DFT results

cubic RbO4Cl (F-43m)
functional: HSE06
calculated direct band gap: 6.988 eV

hexagonal Cs3AgO (P63/mmc), -3% biaxial strain in the (10-10) plane, other dimensions held
functional: HSE06@PBE
calculated direct band gap: 2.571 eV

orthorhombic WTiGe2 (Pmm2)
functional: PET-MAD-S 1.6 (machine-learned potential)
lowest zone-center optical phonon frequency (negative if imaginary): 124.9 cm^-1

cubic PtFe (Pm-3m), at 7.5 GPa
functional: SCAN
magnetic moment: 1.76 μ_B/atom
measured: PtFe (P4/mmm) at ambient pressure: saturation moment per atom = 1.7 μB (magnetization)

hexagonal diamond Si (P63/mmc), +2.4% biaxial strain in the (0001) plane
functional: r2SCAN
remark: without LO-TO splitting
highest Γ-point phonon frequency: 503 cm^-1
measured: unstrained Si (4-layer polytype, P63/mmc): highest zone-centre phonon = 516 cm⁻¹ (powder, Raman at room temperature)

monoclinic Zr4Nb2CN5 (Pm)
functional: SevenNet-l3i5 (machine-learned potential)
lowest zone-center optical phonon frequency (negative if imaginary): 100.9 cm^-1

orthorhombic ordered In0.5Ga0.5P0.5As0.5 (Pmm2)
functional: LDA
lowest zone-center optical phonon frequency (negative if imaginary): 67.74 cm^-1

tetragonal Ba2TiVO6 (P4/mmm)
functional: PBEsol
mean atomic volume: 12.2 Å^3/atom

orthorhombic Pb2NbTiO6 (Pmm2)
functional: MACE-MPA-0 (machine-learned potential)
remark: without LO-TO splitting
highest Γ-point phonon frequency: 566 cm^-1

trigonal ordered W0.5Mo0.5N (P3m1), P3m1 order with 6% unlike pairs
functional: PET-OMAD-S (machine-learned potential)
incompressibility: 358 GPa

HfTiSi2C4 (P3m1)
functional: LDA
calculated direct band gap: 0.978 eV

tetragonal ordered Hf0.5Ti0.5O2 (P-4m2)
functional: PBE
ΔE_f: -3.18 eV per atom
measured: HfTiO4 (orthorhombic alpha-PbO2 type, disordered, Pbcn): formation enthalpy = -2034 kJ/mol (powder, 298 K, oxide-melt solution calorimetry with tabulated oxide enthalpies)